First-principles data

Q: What does HSE06 give for a (001) slab of monoclinic zirconium titanate (ZrTiO₄) in P2₁, no. 4 (t_film = 10.3 Å)?
A: The theoretical Eg^dir is 3.930 eV.
Experimentally, bulk ZrTiO4 (alloy, Pbcn) has a band gap of 3.65 eV (diffuse reflectance at room temperature).

Q: What does SCAN give for a neutral O vacancy (next to 1 W) in MoWO6 in P4mm (32-atom cell) (remark: doubtful: the moment doesn't fit the electron count, so bands are partly filled on this k-mesh)?
A: The theoretical widest band gap in the vicinity of the Fermi level is 0.591 eV and the theoretical energy gap between occupied and unoccupied states is 0.000 eV.

Task: estimate the LDA result for trigonal In₂CS (112̄0) in P3m1, no. 156 (t_film = 7.6 Å).
Answer: IP 5.3 eV

Task: estimate the PBEsol result for the neutral v_Pb defect in rhombohedral Pb₂SSe in R3̄m, no. 166 (28 atoms per supercell).
Answer: mean outward relaxation of the nearest neighbours around the defect 0.119 Å and maximum displacement of a host atom from its unrelaxed position 0.178 Å

Q: What does PBEsol+D3 give for monoclinic GeSiO₄ (001) in P2₁/c, no. 14 (t_film = 9.4 Å)?
A: The electron affinity (EA) is 4.6 eV.

Task: estimate the PBEsol result for Ga2AsN in P-4m2.
Answer: Debye temperature derived from elastic moduli 383.5 K

Q: What does r2SCAN give for orthorhombic HfMo₂Si₆ (001) in C222, no. 21 (t_film = 13.0 Å)?
A: The average DOS within approximately ±0.2 eV of the Fermi level is 0.359 states/eV per atom.

Task: estimate the PBEsol result for Cd2HgZn2SeS4 in Cm.
Answer: electron effective mass 0.10 mₑ